compound	symmetry	case	observed	theory	result
ZnSe	-	-2% biaxial strain in the (001) plane	unstrained ZnSe (F-43m): volume = 22.76 Å³/atom (diffraction)	AM05	volume 22.8 Å³/atom
L12 MgAg3	Pm-3m	-2.4% biaxial strain in the (001) plane, other dimensions held	-	DFT (PBE)	density of states within about 0.2 eV of the Fermi level 0.278 states/eV per atom; mean Fermi velocity 12.42 10⁵ m/s; mean in-plane stress, positive in tension -4.645 GPa
Mn2B	I4/mcm	-	-	DFT (r2SCAN)	density of states within about 0.2 eV of the Fermi level 0.776 states/eV per atom
BeMoO4	F-43m	-	-	DFT (r2SCAN)	formation energy -2.40 eV/atom
Cs2HgO2	I4/mmm	-	-	DFT (r2SCAN)	formation energy -1.16 eV/atom
MoW3	Fm-3m	-	-	PET-OMAD-S (machine-learned potential)	shear modulus (Hill average) 112.8 GPa; Young's modulus (Hill average) 299.2 GPa; highest zone-centre vibration of the computed cell 212.2 cm⁻¹; energy of mixing from Mo and W in the Im-3m structure -2.333 meV/atom; Poisson's ratio (Hill average) 0.326; longitudinal speed of sound in a polycrystal 5.040 km/s
AlNbC	R3m	-	-	PET-MAD-S 1.6 (machine-learned potential)	lowest optical phonon at the zone centre (negative if imaginary) 266.3 cm⁻¹
CaCN2	R-3m	-0.75% biaxial strain in the (0001) plane	-	DFT (PBEsol)	bulk modulus 78 GPa